Simulation summary

AuCu₃ in Pmmm | HSE06 hybrid DFT | density of states within about 0.2 eV of the Fermi energy: 0.232 states/eV per atom | mean Fermi speed: 11.74 10⁵ m/s
YTi₂N₃ in I4/mmm, at the lattice parameters of YZr₂N₃ | r²SCAN+SOC | density of states within about 0.2 eV of the Fermi energy: 0.445 states/eV per atom
CV₂ in P3̄m1 | optB86b-vdW | V/N: 10.7 Å^3/atom; vs experiment: CV2 (Pbcn): volume = 10.99 Å³/atom (diffraction)
Ga₂Al₅As₂Sb₅ in R3m | DFT (PBEsol) (remark: without LO-TO splitting) | top zone-centre optical mode: 355 cm⁻¹
V₃S₅Se in P3m1 | r²SCAN+D3(BJ)-ATM | magnetization M: 0.32 μ_B/atom
Si2GeSn in Fmm2, at 2 GPa | ωB97X | calculated smallest direct gap: 4.955 eV
CsHgInCl₆ in P312 | DFT (PBEsol) (remark: without LO-TO splitting) | top zone-centre optical mode: 260 cm⁻¹
BaSbBiO₆ in P312 | MS-PBEl | V/N: 17.2 Å^3/atom
MnRuNiAl in F4̄3m | r2SCAN meta-GGA | compression modulus: 191 GPa
ordered Sc₀.₂₅Ga₀.₂₅Al₀.₅N in P4̄2m, (001) in-plane biaxial strain of +1% | r2SCAN meta-GGA | cell length a: 4.560 Å | c: 4.516 Å | mass density: 3.973 g cm⁻³ | average nearest-neighbor distance ⟨dNN⟩: 1.943 Å | smallest first-neighbour distance of gallium: 1.983 Å | largest Ga–ligand distance in the first coordination shell: 1.983 Å
BaAg₂SiS₂Te₂ in C2 | r2SCAN meta-GGA | harmonic mean of the directional hole effective masses: 0.471 m_0
Sr₂PdAg in R3m | DFT (PBEsol) | E_f: -0.33 eV per atom